Simulation summary

AlB2-type zirconium boride, (11-20) slab, 6.3 Å film by DFT-PBE => WF 3.9 eV; vs measured: ZrB2 (P6/mmm): work function = 3.67 eV (extrapolated to 0 K; increases linearly with temperature, thermionic emission)
WHfTe₈ (space group P422, No. 89), (110) slab, 9.3 Å film by DFT-PBE => surface energy γ 0.1 J m-2
AlBN₂ (space group Pmc2₁, No. 26) by DFT-r2SCAN => cell volume per atom 8 Å³/atom
NiIrGe₂ (space group Pmn2₁, No. 31) by DFT-PBE => cell volume per atom 15 Å³/atom
ordered Sn₀.₅Si₀.₅C (space group P-4m2, No. 115) by DFT-PBE => cell volume per atom 13 Å³/atom
Cu3Se2 (space group P-421m), (100) surface, 12.5 Å film by DFT-r2SCAN => density of states within about 0.2 eV of the Fermi energy 0.681 states/eV per atom
ordered MoS₁.₅Se₀.₅ (space group Pm, No. 6) by HSE06@PBE => computed band gap 1.2 eV; vs measured: MoS1.5Se0.5 (alloy, P63/mmc): optical gap = 1.79 eV (1 layer, photoluminescence)
Ba3GaN3 (space group P63/m), (0001) surface, 11.4 Å film by PBE0@PBE => electron affinity (EA) 1.7 eV
Hf₄S₄Te₃Se, two-dimensional (2D) nanosheet by DFT-PBE (remark: doubtful) => ionization potential (IP) 4.9 eV
HgBa (space group Pm-3m, No. 221) by MACE-MPA-0 (machine-learned potential) => cell volume per atom 37 Å³/atom
Cs (caesium), (110)-oriented film, about 8 Å thick, with Rb for the outermost Cs by r2SCAN+D3(BJ) => WF 2.2 eV
GaIn₃Se₃S (space group P3m1, No. 156), I substitutional on Se (site 1 of 3), 1 in 12 by r2SCAN+D3(BJ) (remark: doubtful) => total magnetic moment per cell 0.333 μB, maximum spin magnetic moment on a single atom 0.018 μB
ZrGe (zirconium monogermanide), (10-10)-oriented film, about 10 Å thick, with Al for the outermost Ge by DFT-PBE => mean nearest-neighbour distance 2.744 Å, geometric thickness (center to center of the outermost atoms) 8.980 Å, distance from a substituted site to the nearest host atom in the film 2.870 Å
scrutinyite (plumbic oxide), (100) slab, 5.1 Å film by DFT-PBE => ionization potential (IP) 7.6 eV
MoSTe (space group P-3m1, No. 164), two-dimensional (2D) nanosheet, 5 layers by PBE+D3(BJ) => cleavage energy 0.6 J m-2
MoWS2Te2 (space group P3m1), neutral Te vacancy (next to 3 W), 24-atom cell by PBE+D3(BJ) => average outward breathing displacement of the defect's nearest neighbours -0.098 Å, maximum atomic displacement in the host lattice 0.123 Å
Mn₂SrAs₂ (space group P-3m1, No. 164) by DFT-r2SCAN (remark: not the ground state) => density of states within about 0.4 eV of the Fermi energy 0.719 states/eV per atom, spin polarisation of the electronic states near the Fermi level -31.78 %, maximum spin magnetic moment on a single atom 3.138 μB; vs measured: Mn2SrAs2 (trigonal CaAl2Si2-type, P-3m1): ordered moment = 3.6 μB (for Mn, neutron diffraction)
ScLuB₂S₆ (space group R-3, No. 148), Pb substitutional on Lu, 1 in 4 by SCAN => computed widest band gap in the vicinity of the Fermi level 1.783 eV, computed E_LUMO − E_HOMO 0.000 eV
B1 common salt, (110) slab, 4.0 Å film by MS2 => computed band gap 5.1 eV; vs measured: bulk NaCl (Fm-3m): band gap = 8.81 eV
hP12-WB2 (space group P63/mmc), O substituting for B (site 3 of 3), 12.5% O by DFT-r2SCAN => unit-cell parameter a 2.952 Å, lattice constant c 15.30 Å, average nearest-neighbor distance at the 3-coordinate dopant site 1.953 Å, volume change per atom 5.116 %
quartz-type germanium(IV) oxide by PBE0@PBE => computed band gap 6.1 eV; vs measured: band gap = 6.6 eV (hexagonal, quartz type)
Si4GeC3 (space group P-43m), neutral Ge vacancy, 32-atom cell by revPBE (remark: doubtful) => density of states within about 0.4 eV of the Fermi energy 0.158 states/eV per atom
Mo₃VTe₈ (space group Pm, No. 6), Br substitutional on Te (site 4 of 8), 1 in 16 by DFT-r2SCAN (remark: doubtful: it includes the strain energy of another functional's geometry) => substitution energy E_sub -0.5 eV
GaIn₂Sb₂As (space group Cm, No. 8), (010) slab, 9.0 Å film by DFT-PBE => ionization potential (IP) 4.7 eV